Simulation summary

1. ordered Zr0.5Ti0.5O2 (space group P2/c): HSE06 hybrid DFT calculated minimum direct band gap 4.420 eV [lab value: Zr0.5Ti0.5O2 (alloy, Pbcn): band gap 3.65 eV (diffuse reflectance at room temperature)]
2. ZnPbS2 (space group Cm), +1.5% biaxial strain in the (010) plane: PBE0@PBE calculated VBM–CBM gap 2.2 eV
3. GaIn5NAs5 (space group Cm): DFT (PBEsol) min. N–1NN distance 1.982 Å, longest N bond length in the first coordination shell 1.982 Å
4. ordered NbMoGe0.5Si3.5 (space group P4mm): r2SCAN meta-GGA mass density 6.314 g/cm^3, ⟨dNN⟩ 2.628 Å, lattice parameter a 3.246 Å, c lattice constant 16.14 Å, mean bond length between the Nb site and its 10 nearest neighbours 2.695 Å
5. SnC8Si (space group P1): DFT (PBEsol) density of electronic states g(E) within roughly 0.4 eV on either side of the Fermi level 0.074 states/eV per atom
6. ReWSr2O6 (space group Fm-3m): DFT (PBE) density of electronic states g(E) within roughly 0.2 eV on either side of the Fermi level 0.308 states/eV per atom
7. SrFCl (space group P4/nmm), on the lattice of SrFBr: DFT (PBE) ⟨dNN⟩ 2.771 Å, mean bond length between the Cl site and its 13 nearest neighbours 3.476 Å
8. beta-Ge3N4, -0.8% uniaxial strain along [0001]: HSE06@PBE calculated minimum direct band gap 3.281 eV